First-principles data

LiCoO2 (Fd-3m); r2SCAN; shear modulus 110 GPa; Young's modulus 273 GPa [expt.: LiCoO2 (R-3m): shear modulus = 80 GPa (pulse-echo ultrasound), Young's modulus = 198 GPa (pulse-echo ultrasound)]
AlMoF6 (R-3); r²SCAN+U+rVV10; bulk modulus 43 GPa
MgNiO2 (Fd-3m), temperature: 300; r²SCAN+U (remark: without scattering by spins); lattice thermal conductivity in its best direction at 300 K by the Boltzmann equation in r2SCAN+U 24.84 W/(m K); mean lattice thermal conductivity with one isotope of each element at 300 K by the Boltzmann equation in r2SCAN+U 25.76 W/(m K); lattice thermal conductivity along a at 300 K by the Boltzmann equation in r2SCAN+U 24.84 W/(m K); lattice thermal conductivity along b at 300 K by the Boltzmann equation in r2SCAN+U 24.84 W/(m K); lattice thermal conductivity along c at 300 K by the Boltzmann equation in r2SCAN+U 24.84 W/(m K)
CuCdGaS3 (Cm); r2SCAN; lattice thermal conductivity in its best direction at 300 K by the Boltzmann equation in r2SCAN 7.25 W/(m K)
Mg3GeSe4 (P4/nmm); Meep, on r²SCAN+rVV10 with the gap of HSE06; wire-grid extinction ratio at 193 nm 27.0 dB; wire-grid transmittance at 193 nm 29 %
(10-14) Ti2CN surface (R-3m); r2SCAN; work function 3.41 eV
Zr5Al3N (P6_3/mcm); r2SCAN; formation energy -0.80 eV per atom
Fe3Ni2 (I4/mmm); r2SCAN; formation energy -0.03 eV per atom